Calculated properties

- Re1 S6 Sn2 (P3̄m1): rVV10 enthalpy of formation -0.38 eV per atom
- hexagonal NbSe<sub>8</sub>TaW<sub>2</sub> (P-6m2): PBE+D3(BJ) enthalpy of formation -0.68 eV per atom
- orthorhombic bismuth vanadate (BiVO<sub>4</sub>) (Cmmm): TPSS (remark: doubtful: it includes the strain energy of another functional's geometry) enthalpy of formation -1.65 eV per atom
- tetragonal AlCa<sub>2</sub>O<sub>6</sub>Ta (P4/mmm): MACE-MPA-0 (machine-learned potential) enthalpy of formation -3.15 eV per atom
- tetragonal zinc selenide (ZnSe) (P4/nmm): PBE+D4 enthalpy of formation -0.51 eV per atom; vs expt.: ZnSe (F-43m): formation enthalpy = -163 kJ/mol, or -0.8447 eV/atom (298 K)
- tetragonal NbO<sub>6</sub>Pb<sub>2</sub>Ti (P4/mmm): DFT-PBE enthalpy of formation -2.14 eV per atom
- tetragonal CsF<sub>2</sub>Rb (P4/mmm): PET-MAD-S 1.6 (machine-learned potential) enthalpy of formation -2.87 eV per atom
- tetragonal Ca<sub>2</sub>O<sub>6</sub>TiZr (I4/m): DFT-PBE enthalpy of formation -3.18 eV per atom
- In3GaAsSb3 (Amm2): DFT-PBEsol enthalpy of formation -0.11 eV per atom
- trigonal zinc tin nitride (ZnSnN<sub>2</sub>) (P3m1): DFT-PBEsol enthalpy of formation 0.04 eV per atom
- tetragonal Cd<sub>5</sub>S<sub>2</sub>Se<sub>2</sub>Te (I-4m2): optB88-vdW (remark: doubtful: it includes the strain energy of another functional's geometry) enthalpy of formation -0.59 eV per atom
- hexagonal bismuth monotelluride (BiTe) (P6<sub>3</sub>/mmc), started as wurtzite: PBE+D3(BJ) enthalpy of formation 0.17 eV per atom; vs expt.: BiTe (P-3m1): formation enthalpy = -34 kJ/mol (298 K, EMF of concentration cells)